DFT results

Crystal; Space group; Case; Functional; Remark; Result; measured
Sc4TiIr5; P4/mmm, No. 123; (110) slab, 4.4 Å slab; r²SCAN; -; theoretical electronic band gap 0.00 eV; -
ordered Sr0.25Ca0.75Cu; P3m1, No. 156; Ni substitutional on Cu (site 2 of 4), on 1 of 16 sublattice sites; MACE-MPA-0 (machine-learned potential); -; energy of substitution -0.01 eV; -
IrCuZnGa; -; (100)-cut slab, roughly 10 Å in thickness, outermost Cu sites occupied by Ag; GGA-PBEsol; doubtful; DOS near E_F (about ±0.2 eV) 0.414 states/eV per atom; -
BeZnSn2As4; I-4; Bi substituting for Sn (site 1 of 2), 1 in 10; GGA-PBEsol; -; "total spin magnetic moment of the cell 0.925 Bohr magnetons; largest single-site spin moment (m_max) 0.070 Bohr magnetons"; -
BaMgS2; Pnma, No. 62; (001) slab, 20.7 Å slab; GGA-PBEsol; -; ionization potential 5.80 eV; -
Fe2SnF6; C2/m, No. 12; -; LDA; -; largest single-site spin moment (m_max) 3.604 Bohr magnetons; -
K2Pb2AsSb; P3m1, No. 156; Bi substitutional on Sb, on 1 of 4 sublattice sites; PET-MAD-S 1.6 (machine-learned potential); -; energy of substitution 0.30 eV; -
Ag6GaAl; P4/mmm; neutral O interstitial, 32-atom cell; r²SCAN; -; DOS near E_F (about ±0.4 eV) 0.265 states/eV per atom; -
CdZn4S4Te; C2, No. 5; -; r²SCAN; -; cell volume per atom 22.3 Å3/atom; -
delafossite ScCuO2; R-3m; Li substituting for Cu, 1 in 7; optB86b-vdW; -; "theoretical largest energy gap near the Fermi level 2.425 eV; theoretical occupied-unoccupied gap 2.425 eV"; undoped ScCuO2 (3-layer polytype, R-3m): optical gap 3.88 eV (powder, UV-vis absorption spectra)
molybdenum monoarsenide; P-6m2, No. 187; -; MS0; -; DOS near E_F (about ±0.4 eV) 0.412 states/eV per atom; -
Co2Pt2NiAl; -; (110)-cut slab, roughly 8 Å in thickness, outermost Al sites occupied by B; HSE; doubtful; work function Φ 4.56 eV; -
PdFeOTe; P4/nmm; (101) surface, 10.5 Å film; PBEsol+DMFT; -; theoretical electronic band gap 0.00 eV; -
PbVO3Cl; Pnma; -; HSE; -; theoretical electronic band gap 3.46 eV; band gap 2.25 eV (powder, diffuse reflectance)
Ca2In3; Fdd2, No. 43; (100) slab, 5.4 Å slab; MACE-MPA-0 (machine-learned potential); -; surface energy σ 0.61 J/m2; -
ordered PtSe0.75S0.25; P-1, No. 2; -; PET-OMat-S (machine-learned potential); -; "Hill-averaged shear modulus G_H 38.02 GPa; VRH-averaged elastic modulus E 103.4 GPa; highest Γ-point phonon frequency of the simulation cell 372.7 cm^-1; mixing energy relative to PtS and PtSe in the P42/m structure 2.161 meV atom⁻¹; VRH Poisson's ratio 0.360; polycrystalline longitudinal elastic wave velocity v_l 3.956 km/s"; -
RuIr4; R-3m, No. 166; -; r²SCAN; -; DOS near E_F (about ±0.2 eV) 0.868 states/eV per atom; -
In2Ga4As3Sb3; P31m; Si substituting for As, 1 in 9; GGA-PBEsol; -; energy of substitution 1.08 eV; -
In2AuCoSb2; -; (11-20)-cut slab, thickness ≈ 9 Å, indices referred to the ordered cell, Ag substituted for the outermost In; r²SCAN; -; "DOS near E_F (about ±0.2 eV) 0.501 states/eV per atom; spin polarisation near the Fermi level 0.89 %; largest single-site spin moment (m_max) 1.779 Bohr magnetons"; -
Ni3CuS8; R-3, No. 148; -; mBEEF; -; DOS near E_F (about ±0.4 eV) 0.625 states/eV per atom; -
CsNa2TaSeS3; Cm, No. 8; -; B1WC; -; theoretical electronic band gap 3.37 eV; -
Hg2SiTe4; I-42m, No. 121; neutral Hg vacancy, 35-atom host supercell, chemical potentials taken from the elemental phases; LDA; doubtful: it includes the strain energy of another functional's geometry; E_form 1.78 eV; -
Ir2Ni5Pt7Ag2; I-42m, No. 121; -; GGA-PBEsol; doubtful; "DOS near E_F (about ±0.4 eV) 1.417 states/eV per atom; largest single-site spin moment (m_max) 0.385 Bohr magnetons"; -
Ta4NbMo2C7; Cm, No. 8; neutral Mo-on-Ta antisite (site 3 of 4), 42-atom host supercell, chemical potentials taken from the elemental phases; PET-OMat-S (machine-learned potential); -; E_form 1.42 eV; -